{"formula": "alpha-AlF₃", "xc": "GGA-PBEsol", "calculated direct gap E_g,dir [eV]": 7.786, "measured": "band gap 11.0 eV (approximate value)"}
{"formula": "alpha-quartz BeF₂", "sg": "P3₁21", "xc": "HSE06@PBE", "calculated direct gap E_g,dir [eV]": 10.99}
{"formula": "hexagonal Li3P", "sg": "P63/mmc", "xc": "LDA", "calculated direct gap E_g,dir [eV]": 2.026}
{"formula": "NbFeSb half-Heusler", "xc": "HSE", "calculated direct gap E_g,dir [eV]": 2.137}
{"formula": "berndtite (SnS₂)", "sg": "P-3m1", "case": "(0001) biaxial strain, ε_∥ = +2%, ε_⊥ = 0", "xc": "GW (G0W0 from PBE)", "calculated direct gap E_g,dir [eV]": 2.001, "measured": "unstrained SnS2 (P-3m1): smallest direct gap 2.88 eV (optical measurement)"}
{"formula": "TiNiSi", "sg": "F-43m", "case": "at 5 GPa", "xc": "GW (G0W0 from PBE)", "calculated direct gap E_g,dir [eV]": 2.112}
{"formula": "HgZnSeTe", "sg": "Pmm2", "xc": "TASK", "calculated direct gap E_g,dir [eV]": 0.844}
{"formula": "alpha-AlH₃", "xc": "HSE06@PBE", "calculated direct gap E_g,dir [eV]": 3.783, "measured": "optical gap 3.72 eV (powder, UV-vis diffuse reflectance absorption edge)"}
{"formula": "SiC", "sg": "P-6m2", "case": "-0.5% biaxial strain in the (0001) plane", "xc": "LDA", "calculated direct gap E_g,dir [eV]": 1.822, "measured": "unstrained SiC (cubic, F-43m): smallest direct gap 6.0 eV (300 K)"}
{"formula": "delafossite CuGaO₂", "sg": "R-3m", "case": "+2.4% strain applied along the [0001] axis", "xc": "HSEsol", "calculated direct gap E_g,dir [eV]": 3.535, "measured": "CuGaO2 (Pna21): optical gap 1.47 eV (at an unstated temperature, by diffuse reflectance, on a powder)"}
{"formula": "Hg1 Mg1 S2", "sg": "P-4m2", "case": "(001) biaxial strain, ε = +2%", "xc": "GW (G0W0 from PBE)", "calculated direct gap E_g,dir [eV]": 1.964}
{"formula": "antifluorite Rb₂Se", "case": "(001) biaxial strain, ε = -0.75%", "xc": "PBE+D3(BJ)+SOC", "calculated direct gap E_g,dir [eV]": 2.069}
{"formula": "LiZnN", "sg": "F-43m", "case": "at 5 GPa", "xc": "HSE03", "calculated direct gap E_g,dir [eV]": 1.944, "measured": "LiZnN (F-43m) at ambient pressure: band gap 1.91 eV (at an unstated temperature)"}
{"formula": "Al1 B1 N2", "sg": "R3m", "case": "(0001) biaxial strain, ε_∥ = +1.6%, ε_⊥ = 0", "xc": "HSE06@PBE", "calculated direct gap E_g,dir [eV]": 5.376}
{"formula": "wurtzite LiI", "xc": "HSE", "calculated direct gap E_g,dir [eV]": 5.152, "measured": "LiI (P63mc): optical gap 6.12 eV (film, exciton spectrum)"}
{"formula": "rock-salt SrS", "sg": "Fm-3m", "case": "under 4 GPa", "xc": "GGA-PBEsol", "calculated direct gap E_g,dir [eV]": 2.597, "measured": "SrS (NaCl type, Fm-3m) at ambient pressure: smallest direct gap 4.83 eV (single crystal, 2 K, direct gap at X point)"}